Calculated properties

formula; symmetry; system; experimental value; functional; result
monoclinic WMo5N6; C2/m; ε_[001] = +1%, uniaxial; -; PBEsol; "cell parameter a 14.66 Å; cell length b 2.823 Å; lattice constant c 5.722 Å; crystal density 10.48 g/cm³; mean nearest-neighbour distance 2.161 Å; shortest W–neighbor distance in the first coordination shell 2.157 Å"
rhombohedral LiMn6P4; R-3m; -; -; PBE; "cell parameter a 4.988 Å; lattice constant c 18.22 Å"
orthorhombic Ag2In; Pmm2; (100) biaxial strain, ε = +1.2%; -; PBE; "cell parameter a 3.095 Å; cell length b 4.867 Å; lattice constant c 16.30 Å; crystal density 8.938 g/cm³; mean nearest-neighbour distance 2.967 Å; shortest In–neighbor distance in the first coordination shell 2.957 Å"
hexagonal Ti (titanium); P6/mmm; -; "a = 4.625, c = 2.813 Å (ω, hexagonal, 298 K); Ti (P63/mmc): density 4540 kg/m³ (at STP)"; PBE; "cell parameter a 4.580 Å; lattice constant c 2.832 Å; crystal density 4.636 g/cm³; mean nearest-neighbour distance 2.707 Å"
rhombohedral FePtNi2; R-3m; ε_[0001] = +1%, uniaxial; -; PBEsol; "cell parameter a 2.600 Å; lattice constant c 24.88 Å; crystal density 12.59 g/cm³; mean nearest-neighbour distance 2.492 Å; shortest Ni–neighbor distance in the first coordination shell 2.456 Å; maximum first-shell Ni–neighbour separation r_max 2.666 Å"
Cu2SnS3; Cc; -; a = 6.66, b = 11.54, c = 6.66 Å (powder, XRD, on the paper's own axes), density 4.708 g/cm³ (monoclinic, X-ray density); PBE; "cell parameter a 6.710 Å; cell length b 11.62 Å; lattice constant c 6.741 Å; crystal density 4.590 g/cm³; mean nearest-neighbour distance 2.337 Å; angle β between the conventional lattice vectors a and c 109.7 degrees"
trigonal ordered Cd0.5Zn0.5Te; P3m1; -; -; PBE; "cell parameter a 4.518 Å; lattice constant c 22.27 Å; crystal density 5.477 g/cm³; mean nearest-neighbour distance 2.734 Å"
trigonal Ag9InSnBi; P3m1; -; -; PBE; "cell parameter a 6.080 Å; lattice constant c 7.455 Å; crystal density 9.832 g/cm³; mean nearest-neighbour distance 2.990 Å"